DFT results

Compound & Space group & Case & experimental value & Functional & Remark & Result \\
\hline
GeSi2N4 & P21/m, no. 11 & +0.5% biaxial strain in the (100) plane & - & PBE & - & maximum distance from N to its first-shell neighbors 1.866 Å; relative change in the (100) interplanar spacing -0.366 % \\
3R-copper indium oxide & - & +2.25% biaxial strain in the (0001) plane & unstrained CuInO2 (3-layer polytype, R-3m): a = 3.29, c = 17.39 Å (powder) & PBE & - & length of lattice vector a 3.435 Å; lattice parameter c 17.23 Å; ρ 5.952 g cm⁻³; average nearest-neighbor distance ⟨dNN⟩ 1.940 Å; d_min(O–first shell) 1.841 Å; maximum distance from O to its first-shell neighbors 1.841 Å \\
Ta2Mo2S5Se3 & Pm, no. 6 & -0.5% biaxial strain in the (001) plane & - & PBE & doubtful & DOS within ~0.4 eV of EF 0.460 states/eV per atom \\
GeBiSb3Te7 & P3m1, no. 156 & - & - & LDA & - & atomic volume 29.9 Å³/atom \\
tetragonal barium titanate & P4mm, no. 99 & -1% biaxial strain in the (001) plane & unstrained BaTiO3 (P4mm): band gap = 3.2 eV & LDA & - & computed band gap 1.79 eV \\
In8TeSSe6 & R3m & -3% biaxial strain in the (0001) plane, other dimensions held & - & PBEsol+D3(BJ) & - & hole conductivity effective mass (directional harmonic mean) 0.241 m₀ \\
PbSi5Ge6 & Cm, no. 8 & - & - & PBE & - & formation energy per atom 0.10 eV/atom \\
Co3Ni2Si10 & C2/m, no. 12 & - & - & PBEsol & - & formation energy per atom -0.57 eV/atom \\
TaNbSe5 & I4mm & - & - & optB86b-vdW & - & DOS within ~0.2 eV of EF 0.527 states/eV per atom \\
ZrTaNbN3 & Amm2 & - & - & PBEsol & - & formation energy per atom -1.52 eV/atom \\
TaCrC2 & R-3m, no. 166 & - & - & LAK & - & DOS within ~0.2 eV of EF 0.333 states/eV per atom; Fermi-surface average of vF 5.355 10⁵ m/s; spin polarisation near the Fermi level 30.26 %; maximum site-projected spin moment 2.349 μB \\
PdPtGeSi & Pm & - & - & BLYP & - & total density of states (TDOS) at EF 0.269 states/eV per atom \\